First-principles data

At the r2SCAN+rVV10 level, rhombohedral ZnCoSe2 (R3m) shows a maximum local magnetic moment of 2.31 Bohr magnetons, a magnetisation μ_0M of 0.00 T and a min(E_non-FM) − E_FM of -122 meV per magnetic atom.
At the r2SCAN level, LiMnMoF6 (P-31c) shows a maximum local magnetic moment of 4.26 Bohr magnetons, a magnetisation μ_0M of 0.22 T and a min(E_non-FM) − E_FM of -29 meV per magnetic atom.
According to r2SCAN+U, monoclinic Ba2CoMnO6 (P2/c) has a maximum local magnetic moment of 2.53 Bohr magnetons, a magnetisation μ_0M of 0.00 T and a min(E_non-FM) − E_FM of -59 meV per magnetic atom.
At the r2SCAN+U level, orthorhombic Li4Fe2Ti2O9 (Cmmm) shows a maximum local magnetic moment of 3.92 Bohr magnetons, a magnetisation μ_0M of 0.00 T and a min(E_non-FM) − E_FM of -208 meV per magnetic atom.
At the r2SCAN+rVV10 level, orthorhombic Cs4FeTe2I2 (Immm) shows a maximum local magnetic moment of 3.15 Bohr magnetons, a magnetisation μ_0M of 0.00 T and a min(E_non-FM) − E_FM of -290 meV per magnetic atom.
According to r2SCAN+U, monoclinic Pb2MnNbO6 (Cm) has a maximum local magnetic moment of 3.29 Bohr magnetons, a magnetisation μ_0M of 0.00 T and a min(E_non-FM) − E_FM of -7 meV per magnetic atom.
At the r2SCAN+U level, K2MnV4O12 (P21/c) (remark: the magnetic order is undecided) shows a maximum local magnetic moment of 4.12 Bohr magnetons, a magnetisation μ_0M of 0.19 T and a min(E_non-FM) − E_FM of 0.0 meV per magnetic atom.
According to r2SCAN, rhombohedral V2CN (R3m) has a maximum local magnetic moment of 0.41 Bohr magnetons, a magnetisation μ_0M of 0.00 T, a magnitude of the spin polarisation P at the Fermi energy of 0.0 % and a min(E_non-FM) − E_FM of -7 meV per magnetic atom.
According to r2SCAN+U, triclinic V4O7 (P-1) has a maximum local magnetic moment of 1.32 Bohr magnetons.
At the PBE level, orthorhombic Fe5CoSn2 (Amm2) shows a maximum local magnetic moment of 2.43 Bohr magnetons, a magnetisation μ_0M of 1.37 T, a magnitude of the spin polarisation P at the Fermi energy of 31 % and a min(E_non-FM) − E_FM of 156 meV per magnetic atom.
According to r2SCAN, hexagonal FeNiSi (P-62m) has a maximum local magnetic moment of 2.55 Bohr magnetons, a magnetisation μ_0M of 0.00 T, a magnitude of the spin polarisation P at the Fermi energy of 0.0 % and a min(E_non-FM) − E_FM of -4.2 meV per magnetic atom.
At the r2SCAN+U level, monoclinic CsCoO2 (C2/c) shows a maximum local magnetic moment of 2.71 Bohr magnetons, a magnetisation μ_0M of 0.00 T and a min(E_non-FM) − E_FM of -300 meV per magnetic atom. Measurements on CsCoO2 (Cmce) find an ordered moment of 2.628 μB (for Co, 300 K, neutron powder diffraction).